## PbZnO$_2$ (P4mm), +1.6% strain applied along the [110] axis
rev-vdW-DF2 results
atomic volume: 16.4 Å3/atom

## Pb$_3$Pd$_8$Si (P-6m2), pressure: 4 GPa
PBEsol results
atomic volume: 16.3 Å3/atom

## rutile SnO$_2$ (P4$_2$/mnm)
SevenNet-0 (machine-learned potential) results
atomic volume: 12.6 Å3/atom
experimental value: volume = 11.92 Å³/atom (diffraction)

## Co$_3$Fe$_4$Mn (Pm), -0.5% strain applied along the [001] axis
PET-OMat-S (machine-learned potential) results
atomic volume: 11.5 Å3/atom

## ZrHf$_2$SiSe$_8$ (Amm2), pressure: 0.5 GPa
PBE+D3(BJ) results
atomic volume: 24.3 Å3/atom

## TiBaTe$_2$H$_2$ (Pmm2), (100)-plane biaxial strain: +1.5%
PBE results
atomic volume: 20.9 Å3/atom

## Ga3PAs2 (Cc)
PBE results
atomic volume: 22.7 Å3/atom

## TiSi$_3$O$_8$ (R-3m)
PBEsol results
atomic volume: 18.8 Å3/atom

## gamma-CuBr (F-43m)
PBEsol+D3(BJ) results
atomic volume: 20.9 Å3/atom
experimental value: volume = 23.09 Å³/atom (diffraction)

## 3C-Ag, pressure: 9 GPa
SCC-DFTB (tight binding) results
atomic volume: 17.9 Å3/atom
experimental value: Ag (Fm-3m) at ambient pressure: volume = 17.06 Å³/atom (diffraction)

## CdGaInO$_4$ (R3m)
r2SCAN results
atomic volume: 12.7 Å3/atom

## SiTe$_2$ (Ibam)
PBE+D3(BJ) results
atomic volume: 32.0 Å3/atom